DFT results

* NaFe2BiO6 (R3): HSE06 hybrid DFT formation energy from the elements -1.25 eV atom⁻¹
* Hf-Pd-Pt-Au compound Hf2Pd3PtAu2 (C222): r2SCAN meta-GGA theoretical energy band gap 0.00 eV
* barium tungsten oxide (Ba2WO5) (C2/c): DFT (PBEsol) (remark: doubtful) direction-averaged hole mass m_h (harmonic mean) 2.104 m₀
* Nb-Au compound NbAu5 (Cmmm), -2.4% axial strain in the [001] direction: MACE-MPA-0 (machine-learned potential) (remark: doubtful: it relaxed to a cell whose proportions differ from the given one's by over 8%) lowest optical phonon frequency at Γ (imaginary shown as negative) 59.16 cm-1
* molybdenum nitride (MoN) (P6_3/mmc), +2.4% equibiaxial strain in (10-10), other strain components zero: optB88-vdW electronic density of states near the Fermi level (within about 0.2 eV) 0.415 states/eV per atom
* indium aluminum telluride (InAlTe2) (Cm): rVV10 theoretical energy band gap 0.37 eV
* bismuthinite (Bi2S3) (Pnma), biaxial ε_∥ = +0.75%, (100) plane: rVV10 lowest optical phonon frequency at Γ (imaginary shown as negative) 15.64 cm-1
* Au2BrI (P42cm): PBEsol+D3(BJ) (remark: without LO-TO splitting) maximum zone-center phonon frequency (no LO-TO splitting) 236 cm-1
* Cd-Zn-Ga compound Cd4ZnGa (P4/mmm): SevenNet-0 (machine-learned potential) (remark: without LO-TO splitting) maximum zone-center phonon frequency (no LO-TO splitting) 127 cm-1
* vanadium bismuth telluride (VBiTe) (Pmn2_1): r2SCAN+rVV10 (remark: not the ground state) volume per atom 25.9 Å3/atom
* HfZrN2O (I4mm), at 6 GPa: r2SCAN0 theoretical energy band gap 3.96 eV
* InAl7N8 (P3m1), on the lattice of GaAl7N8: TASK theoretical E_g (direct) 2.429 eV
* B4P2AsSb (Amm2): r2SCAN meta-GGA volume per atom 13.7 Å3/atom
* N (P6_3/mmc), external pressure of 1 GPa: rev-vdW-DF2 (remark: without LO-TO splitting) maximum zone-center phonon frequency (no LO-TO splitting) 2343 cm-1; vs expt.: N2 (Pa-3) at ambient pressure: highest zone-centre phonon 2328 cm⁻¹ (Raman)
* calcium thallium iodide (CaTl2I4) (C2/m): SevenNet-l3i5 (machine-learned potential) formation energy from the elements -1.18 eV atom⁻¹
* wolframite-type ScTaO4 (P2/c): SevenNet-l3i5+D3(BJ) (machine-learned potential) formation energy from the elements -3.24 eV atom⁻¹